Formula, Symmetry, Case, Theory, Remark, Volume [Å³/atom], lab value
HfScZnGa, F-43m, -, MS-B86bl, -, 18.1, -
BaPtAl6, P4/mmm, -, rSCAN, -, 20.7, -
C3Ge3Si2, Pmm2, -, PET-OMat-S (machine-learned potential), -, 14.3, -
Ba2CdCu, R3m, -, HISS, -, 42.7, -
AuCuSb2Se4, I-4, -, GGA-PBEsol, -, 27.8, -
Ta2WN3, P-62c, -, PET-OMat-S (machine-learned potential), -, 11.4, -
MgAs2, P21/m, -, HSE, -, 20.2, -
Zr3CN2, P-62m, -, r²SCAN, -, 12.7, -
Pd2AgSn, Fm-3m, -, SevenNet-0 (machine-learned potential), -, 17.3, -
Y2SiSe, P4/mmm, -, TM, -, 23.9, -
Ag2SrCdCl6, R3, -, GGA-PBEsol, -, 25.0, -
BaGaBO3F2, P63/m, -, r²SCAN, -, 12.4, volume 12.54 Å³/atom (diffraction)
LaNiSn, P6_3/mmc, -, DFT-LDA, -, 22.3, -
Co3Sn2Ge2, Immm, -, PET-OMat-S (machine-learned potential), -, 15.8, -
Y2IrAuC, P4/mmm, -, r²SCAN, -, 19.2, -
Sr2Au, I4/mmm, -, HSE, -, 36.7, -
Hg4SiGe3, Pmm2, -, GGA-PBEsol, -, 26.3, -
K4Rb2Au4BrCl, I-4m2, -, r²SCAN, -, 31.4, -
Cs2Li4BrCl5, I-42m, -, HSE, -, 26.4, -
GeSbSe3, R-3, -, HSE06+D3(BJ), -, 25.2, -
B2 CoZr, Pm-3m, -, r²SCAN, not the ground state, 16.5, volume 16.29 Å³/atom (diffraction)
CaAu2GaGe, I4mm, -, r²SCAN+D3(BJ), -, 20.0, -
ordered Sn0.25Si0.75, Pmmn, "biaxial ε_∥ = -1.5%, (010) plane", DFT-LDA, -, 22.4, -
CrCu5, Cmmm, -, GGA-PBEsol, doubtful: it relaxed to a cell whose proportions differ from the given one's by over 8%, 11.8, -
NbRu5Si4, P4/mmm, -, HSE, -, 12.8, -
Ca3Sb2S4Te2, R-3m, "biaxial ε_∥ = +0.75%, (0001) plane", rVV10, -, 27.2, -
Bi4Se4I3Cl, Cm, -, PET-OMat-S+D3(BJ) (machine-learned potential), -, 32.9, -
gray antimony (Sb), -, "biaxial ε_∥ = +0.5%, (11-20) plane", r²SCAN, -, 31.8, unstrained Sb (R-3m): volume 30.14 Å³/atom (diffraction)
2H-WSe2, -, -, GFN1-xTB (tight binding), doubtful: it relaxed to a cell whose proportions differ from the given one's by over 8%, 18.8, volume 20.26 Å³/atom (diffraction)
Rb2Li2HfSe4, C222, -, r²SCAN, -, 30.0, -
Mg2MnHf3Ir6, Immm, -, PET-OMat-S (machine-learned potential), -, 16.2, -
Al2SnSe, I-42d, -, GGA-PBEsol, -, 26.7, -